Calculated properties

Calculations on yttrium monoaluminate perovskite with rVV10 yield an a of 5.396 angstrom, a unit-cell edge length b of 7.467 angstrom and a c lattice constant of 5.237 angstrom. Experimentally, it has a = 5.33, b = 7.37, c = 5.18 Å (on the paper's own axes).

With revPBE+D3, we obtain for cubic Laves phase GdPt2 a μ_spin(Gd) of 6.94 μ_B.

With revPBE, we obtain for B2 ZrRu [Pm-3m, cubic] a formation enthalpy of -0.65 eV per atom. As measured, it has a formation enthalpy of -150 kJ/mol (calorimetry).

Calculations on LaRu4Sb12 [Im-3] with B3LYP yield a mean atomic volume of 24.8 Å^3/atom.

With BEEF-vdW, we obtain for hauerite (manganese disulphide) an isotropic shear modulus of 33.3 GPa, a tensile modulus (isotropic) of 83.2 GPa, a polycrystalline Poisson's ratio ν of 0.248, a stiffness matrix element C11 of 99.5 GPa, a stiffness matrix element C12 of 32.8 GPa and a stiffness matrix element C13 of 32.8 GPa.

Calculations on orthorhombic lead hafnium oxide [Pbam, orthorhombic] with revPBE yield a bulk modulus K of 104 GPa. Experiment gives it a bulk modulus of 142 GPa (orthorhombic perovskite).

With vdW-DF-cx, we obtain for Hf2SnC MAX phase [P63/mmc] an isotropic shear modulus of 92.7 GPa, a tensile modulus (isotropic) of 231 GPa, a polycrystalline Poisson's ratio ν of 0.245, a stiffness matrix element C11 of 258 GPa, a stiffness matrix element C12 of 69.4 GPa and a stiffness matrix element C13 of 112 GPa. In experiments on Hf2SnC (P63/mmc), the Young's modulus is 237 GPa.

With G0W0@r2SCAN, we obtain for cadmium tin diphosphide chalcopyrite (at the r2SCAN+rVV10 geometry) a calculated electronic band gap of 1.17 eV. As measured, it has a band gap of 1.17 eV (chalcopyrite).

With HSE06+D3, we obtain for rock-salt RbI [Fm-3m] (remark: of the electrons alone, at long wavelengths) a refractive index n of 1.65 and a birefringence δ of 0.000. In experiments on it, the refractive index is 1.6474 (cubic, at 589 nm, 298 K).

With r2SCAN, we obtain for zinc-blende ZnS a formation enthalpy of -0.98 eV per atom. Measurements on it find a formation enthalpy of -206.1 kJ/mol.

Calculations on β-ruthenium tetraphosphide [P-1, triclinic] with HSE06 yield a formation enthalpy of -0.62 eV per atom.

Calculations on karrooite (MgTi2O5) [Cmcm] with optB88-vdW yield a mean atomic volume of 11.5 Å^3/atom. Experimentally, MgTi2O5 (Cmcm) has a volume of 11.37 Å³/atom (diffraction).

Calculations on cubic caesium silver bismuth chloride with vdW-DF3-opt2 yield an isotropic shear modulus of 10.9 GPa, a tensile modulus (isotropic) of 29.3 GPa, a polycrystalline Poisson's ratio ν of 0.340, a stiffness matrix element C11 of 51.6 GPa, a stiffness matrix element C12 of 19.9 GPa and a stiffness matrix element C13 of 19.9 GPa. In experiments on it, the C11 is 42.8 GPa (single crystal, 293 K, Brillouin light scattering) and the C12 is 21.2 GPa (single crystal, 293 K, Brillouin light scattering).

Calculations on spinel ZFO [Fd-3m, cubic] with BEEF-vdW yield a formation enthalpy of -1.31 eV per atom. Experimentally, it has a formation enthalpy of -1171.6 kJ/mol (298 K).

Calculations on InSb2S4Cl [C2/m] with vdW-DF-cx yield an a of 19.786 angstrom, a unit-cell edge length b of 3.850 angstrom, a c lattice constant of 11.386 angstrom and a lattice parameter β of 118.49 degrees. In experiments on InSb2S4Cl (C2/m), a = 19.877, b = 3.852, c = 11.484 Å (293 K, X-ray diffraction, on the paper's own axes).

With r2SCAN, we obtain for osbornite (titanium mononitride) (remark: without LO-TO splitting) a highest-frequency Γ mode without LO–TO splitting of 523 1/cm.